Computed values

crystal  symmetry  system  method  remark  result  experiment
alpha-quartz SiO₂  P3₂21, #154  -0.5% (0001) biaxial strain  PBEsol  -  computed smallest direct gap 6.050 eV  unstrained SiO2 (P42/mnm): optical gap = 8.75 eV (single crystal, 290 K, optical absorption threshold)
Zr₄CN₃  Pm-3m, #221  -  PET-MAD-S 1.6 (machine-learned potential)  -  volume 12.4 Å³ per atom  -
hcp Cr  -  -  PBE  -  density of states within about 0.2 eV of the Fermi level 1.579 states/eV per atom; mean Fermi velocity 3.125 10⁵ m/s  -
SnPtS₂Se₂  P3m1, #156  +2.4% [1-100] uniaxial strain  HSE06@PBE  -  computed smallest direct gap 1.776 eV  -
zinc-blende ScN  -  -  PBE  -  static dielectric constant 13.4  ScN (Fm-3m): static permittivity = 29.5 (film, spectroscopic ellipsometry)
ordered Ba₀.₅Sr₀.₅MnO₃  P6₃/mmc, #194  -  PBEsol  not the ground state  magnetic moment 0.60 μB per atom  -
Y2C2IBr  -  sheet, -1% uniaxial strain along a shortest lattice vector  PBE  -  lattice constant a 3.807 Å; lattice constant b 7.174 Å; mean distance to the nearest neighbour 2.218 Å; height between the outermost atoms 6.830 Å; shortest distance from Br to its first shell of neighbours 2.895 Å; longest distance from Br to its first shell of neighbours 3.093 Å  -
ScNbO₄  P-4m2, #115  -  PBE  -  volume 10.8 Å³ per atom  -
ordered Sc₀.₅Al₀.₅N  R-3m, #166  +1% [11-20] uniaxial strain  HSE06  -  computed band gap 1.90 eV  -
Sr₂ZrRuO₆  P4/mcc, #124  -  SevenNet-0 (machine-learned potential)  -  volume 13.5 Å³ per atom  -
Ag₃Cu₃Sn₂  Pm, #6  -1% (100) biaxial strain  PBEsol  -  computed band gap 0.00 eV  -
rutile VO₂  P4₂/mnm, #136  external pressure of 2.5 GPa  r2SCAN  -  density of states within about 0.2 eV of the Fermi level 0.852 states/eV per atom  -
ordered Cd₀.₅Zn₀.₅Te  R3m, #160  -  MACE-MPA-0 (machine-learned potential)  -  formation energy -0.48 eV per atom  -
Ce₂YScO₆  P3m1, #156  external pressure of 2 GPa  PBEsol  -  magnetic moment 0.20 μB per atom  -
MnCl₂  P-3m1, #164  -  LDA  not the ground state  lowest optical phonon at the zone centre (negative if imaginary) 151.8 cm⁻¹  -
In3P2As  I-4m2  +1.6% biaxial strain in the (100) plane  GFN1-xTB (tight binding)  -  volume 27.5 Å³ per atom  -